- tetragonal Al1 Ge1 La1 (space group I4_1md, tetragonal): r²SCAN volume 24 Å³ per atom; vs expt.: volume = 23.23 Å³/atom (diffraction)
- monoclinic As1 Sb1 Se3 (space group P2_1/c, monoclinic): r2SCAN+rVV10 volume 28 Å³ per atom
- triclinic O28 Si8 Y7 Zr1 (space group P1, triclinic): r²SCAN volume 13 Å³ per atom
- PbFCl-type NdOCl: r2SCAN+rVV10 volume 18 Å³ per atom; vs expt.: volume = 18.25 Å³/atom (diffraction)